DFT results

Formula, Space group, System, Method, Remark, Result, measured
1T-vanadium diselenide, -, +1.6% biaxial strain in the (0001) plane, r²SCAN+D3(BJ), -, strain perpendicular to the (0001) plane -2.014 %, -
tetragonal SrFeCoP₂, I-4m2, -, rMS-RPBEl, -, cell volume per atom 16.5 Å3/atom, -
trigonal BeZn₂Te₃, P3m1, at 1 GPa, QSGW, -, theoretical electronic band gap 3.21 eV, -
orthorhombic tantalum phosphide, Cmcm, -, r²SCAN+SOC, -, cell volume per atom 15.4 Å3/atom, -
delta-gallium(III) oxide, -, -, SevenNet-l3i5 (machine-learned potential), without LO-TO splitting, highest phonon wavenumber at q = 0 (without LO–TO splitting) 663 cm⁻¹, "Ga2O3 (monoclinic beta, C2/m): highest zone-centre phonon = 766.9 cm⁻¹ (single crystal, 293 K, polarized micro-Raman)"
cubic ScMnRhPt, F-43m, -, HSE06, -, net magnetic moment μ 1.24 Bohr magnetons per atom, -
V2GaC, P63/mmc, +1.5% biaxial strain in the (0001) plane, r²SCAN+SOC, -, average DOS within approximately ±0.2 eV of the Fermi level 0.562 states/eV per atom; strain energy 5.170 meV/atom; average in-plane stress (tensile positive) 4.726 GPa, -
trigonal TiSi₂C₃, P3m1, at 10 GPa, PBEsol, -, lowest Γ-point phonon frequency excluding acoustic modes (imaginary reported as negative) 25.66 cm⁻¹, -
zincblende magnesium telluride, -, "+2.4% biaxial strain in the (001) plane, other dimensions held", PBEsol, without LO-TO splitting, highest phonon wavenumber at q = 0 (without LO–TO splitting) 224 cm⁻¹, "unstrained MgTe (phase not stated): zone-centre TO phonon = 235 cm⁻¹ (300 K, Raman spectroscopy)"
rhombohedral Na₂TaBiO₆, R3, -1.6% biaxial strain in the (0001) plane, DD-r²SCANH, -, theoretical E_g (direct) 3.800 eV, -
monoclinic Hg₃Se₂Te, Cm, -, HSE06, -, cell volume per atom 31.4 Å3/atom, -
hexagonal HfAgSi, P-6m2, -, HSE06, -, theoretical electronic band gap 0.00 eV, -
cubic MnSnF₆, Fm-3m, -, WC, not the ground state, net magnetic moment μ 0.62 Bohr magnetons per atom, -
rhombohedral TiSiC₂, R3m, +2% biaxial strain in the (0001) plane, HISS, -, theoretical electronic band gap 2.17 eV, -
Hf2NbSi, P4/mmm, on the lattice of Hf2NbGa, r2SCAN, doubtful, ρλ figure of merit for c-axis transport 16.97 10⁻¹⁶ Ω m², -
rhombohedral Na₂TiTeO₆, R3, "-2.4% biaxial strain in the (0001) plane, other dimensions held", r2SCAN, without LO-TO splitting, highest phonon wavenumber at q = 0 (without LO–TO splitting) 734 cm⁻¹, -
argutite (germania), -, -2% uniaxial strain along [110], LDA, without LO-TO splitting, highest phonon wavenumber at q = 0 (without LO–TO splitting) 868 cm⁻¹, "unstrained GeO2 (rutile, P42/mnm): highest zone-centre phonon = 870 cm⁻¹ (single crystal, B2g, Raman)"
hexagonal RbCaCO₃F, P-6m2, on the lattice of RbSrCO3F, PBEsol, without LO-TO splitting, highest phonon wavenumber at q = 0 (without LO–TO splitting) 1430 cm⁻¹, -
tetragonal Cs₄Na₄PoTe₃, I4mm, -, PET-MAD-S 1.6 (machine-learned potential), -, G_Hill 7.67 GPa; E_Hill 19.70 GPa; maximum phonon frequency at Γ (simulation cell) 181.0 cm⁻¹; formation energy referenced to the P4/nmm phases of CsNaPo and CsNaTe 0.450 meV/atom; VRH Poisson's ratio 0.283; longitudinal acoustic velocity (polycrystalline average) 2.477 km/s, -
hexagonal LuTlSSe, P-6m2, -, r²SCAN+rVV10, -, electron effective mass m* 0.39 m0, -
tetragonal SrHfPdAs₂, I-4m2, -, PBEsol+DMFT, -, theoretical electronic band gap 0.00 eV, -
monoclinic Cs₄AuI₂Cl, P2/m, -, HSE06, -, theoretical electronic band gap 4.04 eV, -
BeZnTe2, R3m, +4.5% biaxial strain in the (0001) plane, PET-OMAD-S (machine-learned potential), -, mean κ_lat (T = 300 K) 15.25 W/m-K; lattice contribution to the thermal conductivity normal to the c axis at 300 K 15.38 W/m-K; phonon thermal conductivity along the c-axis at 300 K 14.99 W/m-K; isotropic average of the lattice thermal conductivity tensor at 300 K in the absence of isotopic disorder 16.11 W/m-K, -
monoclinic Mg₂Bi₂O₇, C2/m, -, MACE-MPA-0 (machine-learned potential), without LO-TO splitting, highest phonon wavenumber at q = 0 (without LO–TO splitting) 753 cm⁻¹, -
trigonal TaNbSiC₃, P3m1, -, HSE06, -, theoretical electronic band gap 0.00 eV, -
Zr3SnO8, P-43m, -, HSE06, -, cell volume per atom 11.1 Å3/atom, -
SnGeSiO6, P312, -1.5% biaxial strain in the (0001) plane, SevenNet-l3i5 (machine-learned potential), without LO-TO splitting, highest phonon wavenumber at q = 0 (without LO–TO splitting) 741 cm⁻¹, -
K2SeSO8, P1, -, BEEF-vdW, -, heat of formation -1.25 eV per atom, -
hexagonal sodium peroxide, P6₃/mmc, at 4.5 GPa, LC-ωPBE, -, theoretical electronic band gap 10.06 eV, -
Nb2Ti2GeSi, P4mm, -, rSCAN, -, average DOS within approximately ±0.2 eV of the Fermi level 0.608 states/eV per atom, -
monoclinic BaMnSO, P2₁/m, on the lattice of BaCoSO, PBEsol, -, theoretical electronic band gap 0.74 eV, -
orthorhombic ordered Ba₀.₂₅Ca₀.₇₅S, Cmmm, -, r²SCAN+rVV10, -, cell volume per atom 25.3 Å3/atom, -